Calculated properties

Crystal  Space group  Case  observed  Functional  Remark  Result
Ge3Si3N8  Pm  In substituting for Ge (site 3 of 3), 1 in 6  -  GGA-PBE  -  energy of substitution 3.07 eV
SnPtS₂Se₂  Pm  freestanding sheet, 2 monolayers  -  PBE+D3(BJ)  -  orientationally averaged effective hole mass (harmonic average) 0.456 m_e
FePtNi2  Cmmm  neutral Pt vacancy, 32-atom cell  -  GGA-PBEsol  -  electronic DOS in a window of about ±0.4 eV centered on the Fermi energy 1.035 states/eV per atom; DOS spin polarization near EF -53.94 %; total spin magnetic moment of the cell 36.07 Bohr magnetons; maximum local spin moment 2.969 Bohr magnetons
Pb₂SSe  P3m1  -  -  GGA-PBEsol  -  ΔEf -0.49 eV atom⁻¹
diyttrium carbide electride  R3̄m  -  volume = 22.71 Å³/atom (diffraction)  DFT-LDA  -  mean atomic volume 21.5 Å³ per atom
BiSbTe₃  P2/m  freestanding sheet, 2 monolayers  -  PET-OMat-S+D3(BJ) (machine-learned potential)  -  cleaving energy 0.40 J/m2
VW  Cmmm  -  -  GGA-PBE  -  computed bandgap energy 0.00 eV
Au₄Ag (001) surface  C2/m  6.1 Å thick layer  -  GGA-PBE  -  electronic DOS in a window of about ±0.2 eV centered on the Fermi energy 0.322 states/eV per atom
TiVC2  R-3m  -  -  GGA-PBE  -  mean atomic volume 9.5 Å³ per atom
In₃PAsSb  Cm  neutral antimony-on-arsenic antisite defect, pure-element reservoirs, 36-atom supercell  -  GGA-PBEsol  -  energy of formation 0.35 eV
Bi2O2Se  I4/mmm  (101) surface, 7.5 Å film  -  MACE-MPA-0+D3(BJ) (machine-learned potential)  -  E_surf 0.69 J/m2
Al5PAs4  R3m  (11-20) surface, 8.0 Å film  -  GGA-PBE  -  mean nearest-neighbour (NN) spacing 2.425 Å; extent of the slab's atomic coordinates along the surface normal 6.601 Å; shortest interatomic distance d_min 2.335 Å
GaInAsSb  R3m  neutral indium monovacancy, 28 atoms per supercell  -  GGA-PBEsol  -  computed gap between the highest occupied and lowest unoccupied levels 0.000 eV
PbNbO₃  Pm3̄m  -  -  GGA-PBEsol  -  electronic DOS in a window of about ±0.4 eV centered on the Fermi energy 0.367 states/eV per atom
magnesium germanium nitride (MgGeN₂)  R3̄m  neutral interstitial hydrogen, pure-element reservoirs, 28-atom supercell  -  MACE-MPA-0+D3(BJ) (machine-learned potential)  -  energy of formation 1.31 eV
orthorhombic PtSi  Pnma  (100) surface, 11.1 Å film  -  GGA-PBEsol  -  mean nearest-neighbour (NN) spacing 2.391 Å; extent of the slab's atomic coordinates along the surface normal 10.12 Å; shortest interatomic distance d_min 2.341 Å
NaAlGe  P4/nmm  -  volume = 21.46 Å³/atom (diffraction)  SevenNet-l3i5 (machine-learned potential)  -  mean atomic volume 21.6 Å³ per atom
B2 RuAl  Pm-3m  (110) surface, 10.5 Å film  -  GGA-PBE  doubtful: it includes the strain energy of another functional's geometry  E_surf 2.25 J/m2
InAlN2  P3m1  (11-20) surface, 10.0 Å film  -  GGA-PBE  -  E_vac − E_VBM 5.27 eV
Al₂ScInN₄  R3m  indium-site germanium, substitution level 1/4  -  GGA-PBEsol  -  energy of substitution 0.66 eV
NiZnSn₂ (101̄0) surface  P3̄m1  14.4 Å thick layer  -  GGA-PBE  -  electronic DOS in a window of about ±0.2 eV centered on the Fermi energy 0.437 states/eV per atom
In₅GaAs₆  Cm  -  -  PET-OMat-S (machine-learned potential)  -  min. optical phonon freq. at Γ (imag. as negative) 41.70 cm⁻¹
GeBi₂Sb₂Te₇  P3̄m1  neutral tellurium monovacancy (next to 6 Bi), pure-element reservoirs, 36-atom supercell  -  DFT-LDA  doubtful  energy of formation 2.03 eV
ScZnInO4  R3m  (11-20) surface, 5.2 Å film  -  GGA-PBE  -  electron affinity 3.71 eV